According to rVV10, AlB$_5$N$_6$ (space group #189) has a Hill-averaged shear modulus G$_H$ of 71.37 GPa and a polycrystalline Young's modulus (Hill) of 179.7 GPa. At the PBE level, a neutral Li interstitial (Li$_{i}$) in lanthanum gadolinium oxide (space group #156) (under +1% of biaxial strain in the (0001) plane, 30-atom cell) shows a largest host-atom relaxation distance of 0.379 Å. According to PBE, a neutral O vacancy (V$_{O}$) (next to 1 Ir, 1 Ti and 1 W) in WTiIr$_2$O$_8$ (space group #71) (24-atom cell) has a N(E) within ~0.4 eV of E$_F$ of 0.210 states/eV per atom. At the PBE level, a (10$\bar{1}$0) slab of HfZrC$_2$ (space group #166) (4.7 Å film) shows a N(E) within ~0.2 eV of E$_F$ of 0.841 states/eV per atom. According to rVV10, a sheet of WS2 (space group P63/mmc) (2 layers) has a calculated band gap of 1.32 eV. In experiments on WS2 (2H monolayer, P63/mmc), the optical gap is 2.04 eV (monolayer, film, 280 K, photoluminescence). At the optB88-vdW level, a (001) slab of CoAl$_6$ (space group #12) (12.7 Å film) shows a work function of 4.19 eV. According to PBEsol, the (11-20) surface of Zr2AlC MAX phase (space group P63/mmc) (4.9 Å film) has a work function of 3.62 eV. According to PBEsol, a substitutional Lu impurity at the Ca site (Lu$_{Ca}$) in cotunnite-type calcium hydride (1 in 8) (remark: doubtful) has a total spin magnetic moment of the cell of 0.172 μB and a highest spin magnetic moment among all atomic sites of 0.011 μB. According to PBE, Ba$_2$ZrMnO$_6$ (space group #123) (remark: not the ground state) has an E$_f$ of -2.73 eV/atom. According to WC, a substitutional Al impurity at the Ge site (Al$_{Ge}$) (site 2 of 3) in Ge$_3$Si$_3$N$_8$ (space group #6) (1 in 6) (remark: doubtful: the moment doesn't fit the electron count, so bands are partly filled on this k-mesh) has a total spin magnetic moment of the cell of 0.743 μB and a highest spin magnetic moment among all atomic sites of 0.082 μB. At the LDA level, boron nitride (space group #187) (remark: doubtful) shows a hole effective mass (harmonic mean over directions) of 0.886 m₀. According to HSE06, the (100) surface of Zn2SeS (space group Pmn21) (7.8 Å film) has a calculated lowest direct bandgap of 3.597 eV.